Computed values

We ran GAM on C$_3$S$_2$ [Cmce, orthorhombic] (+1.5% shear strain between [100] and [010]) and found that its calculated direct band gap is 2.194 eV.

We ran HSE06 on Rb2LaBiTe4 [P2/m] (at 1 GPa) and found that its calculated direct band gap is 2.247 eV and its direction-averaged hole mass m$_h$ (harmonic mean) is 0.552 m₀.

We ran LDA on rhombohedral double perovskite Ba$_2$BiTaO$_6$ (remark: doubtful: the cell's symmetry or starting geometry may have kept it from a lower structure) and found that its calculated direct band gap is 2.543 eV. When Ba2BiTaO6 (R-3) is measured, the band gap is 3.2 eV (film, 40 nm, optical absorption).

When ordered Sn$_{0.4}$Ge$_{0.6}$Se$_{0.6}$Te$_{0.4}$ [R$\bar{3}$m, rhombohedral] is calculated with HSE06, the calculated direct band gap is 0.201 eV.

When KNiO$_6$I [P312, trigonal] (+2.4% uniaxial strain along [0001], other dimensions held) is calculated with vdW-DF-C09, the calculated direct band gap is 1.197 eV.

We ran HSE06 on CuBr [P6$_3$mc, hexagonal] (at 3 GPa) and found that its calculated direct band gap is 2.236 eV. In experiments on CuBr (zincblende, F-43m) at ambient pressure, the band gap is 3.1 eV.

We ran GW (G₀W₀@HSE06) on ordered Zn$_{0.25}$Hg$_{0.75}$S [R3m, rhombohedral] and found that its calculated direct band gap is 0.877 eV.

We ran evGW0@r2SCAN on BaTa$_2$Se$_2$S$_4$ [Cm, monoclinic] and found that its calculated direct band gap is 2.217 eV.

When GeBr$_4$ [I$\bar{4}$2m, tetragonal] is calculated with HSE06+D3, the calculated direct band gap is 4.532 eV.

We ran B3PW91 on ZnTe [Pnma, orthorhombic] and found that its calculated direct band gap is 2.639 eV. When ZnTe (cubic, F-43m) is measured, the band gap is 2.26 eV (300 K).

We ran GW (G₀W₀@r2SCAN) on Cs$_2$TeO$_3$ [P321, trigonal] and found that its calculated direct band gap is 5.803 eV.

We ran OFR2 on Li$_2$ZnGeTe$_4$ [I$\bar{4}$2m, tetragonal] and found that its calculated direct band gap is 0.745 eV.

We ran HSEsol on La2Sn2O7 [Fd-3m] (-3% uniaxial strain along [110]) and found that its calculated direct band gap is 4.431 eV. As measured, unstrained La2Sn2O7 (pyrochlore, Fd-3m) has a band gap of 4.3 eV.

When Pt2SnGeSe2 [P21] (-1.5% biaxial strain in the (001) plane) is calculated with AM05, the calculated direct band gap is 0.859 eV.

When Sn$_2$HfSiO$_6$ [R3, rhombohedral] is calculated with HSE06, the calculated direct band gap is 4.176 eV.

When Sc$_6$WO$_{12}$ [R$\bar{3}$, rhombohedral] (+2.4% biaxial strain in the (0001) plane) is calculated with MS0, the calculated direct band gap is 3.597 eV.